DFT results

With r2SCAN meta-GGA, we obtain for LaRhSi₃ in I4mm ([100]–[001] shear strain: +1.2%) a wavenumber of the lowest-lying optical phonon at the Brillouin zone centre (negative if imaginary) of 128.3 cm⁻¹. Calculations on trizinc tellurate in R3 with SevenNet-l3i5 (machine-learned potential) (remark: without LO-TO splitting) yield a highest optical phonon frequency at Γ of 651 cm⁻¹. Calculations on RuAg in Cmmm with MACE-MPA-0 (machine-learned potential) yield a heat of formation of 0.61 eV per atom. Calculations on In₆Ga₂Te₃Se₅ in Pm ((001) in-plane biaxial strain of -2%) with PBE+D3(BJ) (remark: doubtful: the gap is so narrow that the bands may be inverted) yield a harmonic average of the effective mass of holes over crystal directions of 0.288 mₑ. With r2SCAN+rVV10, we obtain for MoSn4S10 in P-3m1 (remark: doubtful: it includes the strain energy of another functional's geometry) a heat of formation of -0.56 eV per atom. With r2SCAN meta-GGA, we obtain for BaSrMn₂O₆ in P-6m2 (spin polarization neglected) a total energy relative to the ferromagnetically initialized calculation of 1478 meV per Mn atom. With r2SCAN meta-GGA, we obtain for La₂Sb₂TeSe in P2₁/m (P = 3 GPa) a lattice constant a of 8.607 angstrom, a lattice constant b of 4.280 angstrom, a c of 9.348 angstrom, a density of 7.021 g/cc, a nearest-neighbor distance averaged over all atoms of 3.050 angstrom and a mean bond length between the La site and its 9 nearest neighbours of 3.278 angstrom. With DFT (PBE), we obtain for HfSi3C4 in P3m1 (remark: doubtful) a conduction-band effective mass of 0.83 mₑ. Calculations on CdZnSeTe in P3m1 (uniaxial strain ∥ [1-100]: -4.5%) with DFT (PBE) yield a lattice constant a of 4.239 angstrom, a c of 7.198 angstrom, a density of 5.519 g/cc, a nearest-neighbor distance averaged over all atoms of 2.562 angstrom, a d_min(Se–first shell) of 2.480 angstrom and a largest Se–ligand distance in the first coordination shell of 2.674 angstrom. With PBE+U, we obtain for KFeAs₃O₉ in R3 a cell volume per atom of 18.1 Å^3/atom. With PET-OMat-S (machine-learned potential), we obtain for Cr₄GaTlC₂ in P-6m2 a bulk modulus of 130 GPa. With DFT (PBE), we obtain for ordered Mg₀.₂₅Zn₀.₇₅O in Cm ((100) in-plane biaxial strain of -4.5%) a lattice constant a of 22.54 angstrom, a lattice constant b of 3.143 angstrom, a c of 5.420 angstrom, a density of 5.066 g/cc, a nearest-neighbor distance averaged over all atoms of 1.960 angstrom and a d_min(O–first shell) of 1.941 angstrom. Calculations on Fe₃Sn in Fm-3m with r2SCAN meta-GGA yield a cell volume per atom of 13.7 Å^3/atom. Measurements on Fe3Sn (P63/mmc) find a volume of 13.98 Å³/atom (diffraction). Calculations on GaAlPSb in Pmm2 with DFT (PBEsol) yield a cell volume per atom of 24.3 Å^3/atom. Calculations on lanthanum cobaltate in Imma ((010) in-plane biaxial strain of -4.5%) with WC yield a density of states N(E) averaged over approximately EF ± 0.2 eV of 0.486 states/eV per atom, a spin polarization P close to the Fermi level of -42.12 % and a largest atomic spin magnetic moment of 0.760 μB. With DFT-LDA, we obtain for AuBi in P4/mmm a density of states N(E) averaged over approximately EF ± 0.4 eV of 0.424 states/eV per atom. Calculations on K2MgH4 in I4/mmm with AM05 yield a wavenumber of the lowest-lying optical phonon at the Brillouin zone centre (negative if imaginary) of 108.0 cm⁻¹, a ⟨ε∞⟩ of 3.237, a long-wavelength refractive index n∞ averaged over polarisation directions of 1.799 and a ne − no of -0.036. Calculations on MgCd₄S₃Se₂ in Cm with SevenNet-0 (machine-learned potential) yield a cell volume per atom of 21.5 Å^3/atom. Calculations on ZnSnO₂ in P4mm with DFT (PBE) yield a calculated energy gap of 1.49 eV. With HSE06 hybrid DFT, we obtain for a 2D slab of GeSSe (at the lattice parameters of SnSSe) an electron affinity χ of 5.93 eV. Calculations on AsAl3B2N6 in P3m1 (at 1.5 GPa) with rev-vdW-DF2 (remark: doubtful) yield a density of states N(E) averaged over approximately EF ± 0.4 eV of 0.231 states/eV per atom. With DFT (PBE), we obtain for Rb₄ZrPtBr₁₂ in P-3m1 a cell volume per atom of 37.6 Å^3/atom. Calculations on CoTiF₆ in Fm-3m with r2SCAN meta-GGA (remark: not the ground state) yield a heat of formation of -3.09 eV per atom. Calculations on 2H-zinc monosulfide (uniaxial strain ∥ [1-100]: -3%) with PET-OMAD-S (machine-learned potential) yield a cell volume per atom of 19.0 Å^3/atom. Experimentally, unstrained ZnS (P63mc) has a volume of 19.81 Å³/atom (diffraction). With r2SCAN meta-GGA, we obtain for zinc-blende SiGe in F-43m (+2.4% biaxial strain in the (110) plane) (remark: without LO-TO splitting) a highest optical phonon frequency at Γ of 408 cm⁻¹. In the lab, Si0.5Ge0.5 (diamond-type random alloy, Fd-3m) shows a highest zone-centre phonon of 490 cm⁻¹ (film, 300 K, Raman scattering). Calculations on PtAsF in P3m1 (P = 2 GPa) with rev-vdW-DF2 yield a calculated energy gap of 0.30 eV. With MACE-MPA-0 (machine-learned potential), we obtain for RuCoPd2Si8 in P4mm a heat of formation of -0.28 eV per atom. With DFT (PBE), we obtain for NiAs-type CrTe in P63/mmc (+2.4% biaxial strain in the (11-20) plane, other dimensions held) a density of states N(E) averaged over approximately EF ± 0.2 eV of 0.653 states/eV per atom, a spin polarization P close to the Fermi level of 36.78 % and a largest atomic spin magnetic moment of 3.425 μB. When unstrained CrTe (NiAs type, P63/mmc) is measured, the ordered moment is 2.45 μB (for Cr). Calculations on Mg2CdZnO4 in P4mm with rev-vdW-DF2 yield a cell volume per atom of 11.9 Å^3/atom. Calculations on K2Na2OI2 in I4/mmm (at 4 GPa) with HSE06@PBE yield a calculated energy gap of 3.20 eV. With DFT-LDA, we obtain for MgZn2O3 in C2/m (+0.8% uniaxial strain along [100]) a harmonic average of the effective mass of holes over crystal directions of 1.197 mₑ, a ΔE vs. the undeformed cell of 0.443 meV atom⁻¹ and a σ_uniaxial (tensile > 0) of 1.868 GPa. Calculations on hcp metallic silver with DFT (PBEsol) yield a density of states N(E) averaged over approximately EF ± 0.2 eV of 0.290 states/eV per atom, a mean Fermi velocity ⟨vF⟩ of 12.89 10⁵ m/s, a Voigt–Reuss–Hill shear modulus of 35.45 GPa, an E_Hill of 96.58 GPa, a single-crystal elastic constant C11 of 164.9 GPa and a single-crystal elastic constant C12 of 101.3 GPa. As measured, Ag (Fm-3m) has a shear modulus of 30.3 GPa (293 K, isotropic aggregate). As measured, Ag (fcc, Fm-3m) has a Young's modulus of 82.7 GPa.